Computed values

[HSE06] hexagonal Ni₃GeS₄O in P6̄m2: calculated VBM–CBM gap = 0.0 eV
[r2SCAN] orthorhombic ordered W₀.₅Mo₀.₅N in Imm2, (010) biaxial strain, ε = +0.8%: longest Mo–neighbour distance in the first coordination sphere = 2.224 Å, ε⊥ (normal to the (010) plane) = -0.503 %
[PBEsol] rhombohedral Cs₄HfSnCl₁₂ in R3̄m, (101̄0) biaxial strain, ε = +3%: mean atomic volume = 32 Å³ per atom
[PET-OMat-S (machine-learned potential)] diamond (carbon), (111) biaxial strain, ε = +0.5%: mean atomic volume = 6 Å³ per atom [experimental value: unstrained C (Fd-3m): volume = 5.67 Å³/atom (323 K, diffraction)]
[SevenNet-l3i5 (machine-learned potential)] rhombohedral ZrSiC₂ in R3m (remark: doubtful: the cell is unstable against strain in DFT): K0 = 151 GPa
[HSE06@PBE] monoclinic PbGeO₂ in Cm, pressure: 0.5 GPa: calculated VBM–CBM gap = 2.3 eV
[PBE] K2NiF4-type Sr₂VO₄: calculated VBM–CBM gap = 0.0 eV [experimental value: Sr2VO4 (I4/mmm): band gap = 0.2 eV (film, optical conductivity)]
[PBEsol] trigonal SnGe₂Te₃ in P3̄m1, under uniaxial strain of +4.5% in the [112̄0] direction, other dimensions fixed: strain energy Es = 16.56 meV per atom, σ (uniaxial, tension positive) = 4.100 GPa
[GFN1-xTB (tight binding)] 4H-germanium, (0001) biaxial strain, ε = +3%: strain energy Es = 17.12 meV per atom, average in-plane stress (tensile positive) = 3.429 GPa
[r2SCAN] rutile platinum dioxide: cell parameter a = 4.546 Å, unit cell dimension c = 3.193 Å, density = 11.43 g/cc, mean nearest-neighbour (NN) spacing = 1.989 Å, shortest Pt nearest-neighbor distance = 1.989 Å [experimental value: a = 4.485, c = 3.13 Å (powder); PtO2 (P-3m1): density = 10.2 g/cm³]
[PBEsol] tetragonal ordered Si₀.₅Ge₀.₅O₂ in I4₁md, uniaxial [001] strain of +1%: mean transverse normal strain = -0.335 %
[LDA] B2 NiGa in Pm-3m: density of electronic states g(E) within roughly 0.2 eV on either side of the Fermi level = 0.409 states/eV per atom, average vF = 7.251 10⁵ m/s
[PBEsol] monoclinic InGa₃Al₃N₇ in Cm: average distance from the N site to its 4 nearest neighbors = 1.957 Å
[PBEsol] monoclinic ordered PdGe₀.₅Si₀.₅ in P2₁/m: formation energy = -0.6 eV atom⁻¹
[PBEsol] hexagonal IrRhAl₆ in P6̄m2: mean atomic volume = 14 Å³ per atom
[r2SCAN] cubic LiCa₂ReO₆ in Fm3̄m: G_Hill = 62.59 GPa, Hill-averaged Young's modulus = 158.8 GPa, C11 = 183.9 GPa, C12 = 79.64 GPa, C44 = 70.71 GPa
[LDA] trigonal ordered In₀.₅Ga₀.₅Sb in P3m1: K0 = 50 GPa
[PBEsol] triclinic Pd₃PtSe₄S₄ in P1̄, (001) biaxial strain, ε = +1.5% (remark: doubtful): strain energy Es = 2.797 meV per atom
[PET-OMat-S (machine-learned potential)] rhombohedral PbSnSSe in R3m: formation energy = -0.5 eV atom⁻¹
[PBEsol+D3] Ga3P2As in Imm2: mean atomic volume = 21 Å³ per atom
[PBEsol] orthorhombic Pd₄Co₂Si₃ in Amm2, ferromagnetically ordered: net magnetic moment μ = 0.1 μ_B/atom
[LAK] hexagonal YScO₃ (yttrium scandate) in P6₃/mmc: calculated lowest direct bandgap = 3.737 eV
[PET-OMat-S (machine-learned potential)] trigonal ordered Na₀.₅Li₀.₅MgPdH₃ in P3̄m1 (remark: without LO-TO splitting): highest-frequency Γ mode without LO–TO splitting = 1874 cm⁻¹
[rSCAN] Ti2MoN3 in P-3m1: calculated VBM–CBM gap = 0.0 eV
[r2SCAN] monoclinic TiSi₃C₄ in Cm: average distance from the Ti site to its 2 nearest neighbors = 2.252 Å
[SevenNet-l3i5 (machine-learned potential)] tetragonal HfTaC₂ in P4/mmm, lattice parameters set to VTaC₂ values: G_Hill = 226.2 GPa, Hill-averaged Young's modulus = 583.8 GPa, C11 = 736.0 GPa, C12 = 442.7 GPa, C13 = 201.5 GPa, C33 = 1012 GPa [experimental value: unstrained HfTaC2 (alloy, Fm-3m): Young's modulus = 559.3 GPa]
[SevenNet-l3i5 (machine-learned potential)] Ca3In2 in P4/mbm: formation energy = -0.4 eV atom⁻¹
[LDA] trigonal ordered Na₀.₇₅Li₀.₂₅S in P3̄m1, (0001) biaxial strain, ε = +1.2% (remark: doubtful): hole effective mass (harmonic mean over directions) = 1.206 m0
[PBE] ZnSnO3 in C2/m: θD from elastic constants = 398.0 K
[r2SCAN] AlW2Mo3 in Pm, -1% biaxial strain in the (100) plane: longest Mo–neighbour distance in the first coordination sphere = 3.236 Å, ε⊥ (normal to the (100) plane) = 0.833 %
[PBE] rutile vanadium dioxide: minimum optical phonon frequency ω_min at the Γ point (imaginary modes negative) = -265.9 cm⁻¹
[r2SCAN] monoclinic CoPdTe₄ in P2/m, (001) biaxial strain, ε = -0.8%: density of electronic states g(E) within roughly 0.2 eV on either side of the Fermi level = 0.338 states/eV per atom